Calculated properties

r2SCAN run on As4Ir3La2Mg in P-4m2, No. 115 finished: V/N = 19.4 Å3/atom
r²SCAN+rVV10 run on ClCrTb8Te13 in Cmc2_1, No. 36 finished: V/N = 28.4 Å3/atom; vs experiment: volume = 28.20 Å³/atom (153 K, diffraction)
r2SCAN run on As2CdF12O4S2 in Fdd2, No. 43 finished: V/N = 13.7 Å3/atom
r²SCAN+rVV10 run on GeRbSSe2Tl in C2/m, No. 12 finished: V/N = 30.2 Å3/atom
r2SCAN run on In5Ga2 in P4/mbm finished: V/N = 24.6 Å3/atom
r2SCAN run on NiRuScZr in Pmmm, No. 47 finished: V/N = 16.4 Å3/atom
r²SCAN+rVV10 run on C12H8O4Pb in C2/c, No. 15 finished: V/N = 10.3 Å3/atom
r2SCAN run on P4PdRu6 in P-6m2, No. 187 finished: V/N = 13.4 Å3/atom
r²SCAN+U+rVV10 run on Cl9Ge3V in Cc, No. 9 finished: V/N = 26.4 Å3/atom
r2SCAN run on AcFO4S in C2/m, No. 12 finished: V/N = 17.0 Å3/atom
r2SCAN run on AgRh3Zn4 in P4/mmm, No. 123 finished: V/N = 13.7 Å3/atom
r2SCAN run on Fe3Pd2 in P4/mmm, No. 123 finished: V/N = 13.4 Å3/atom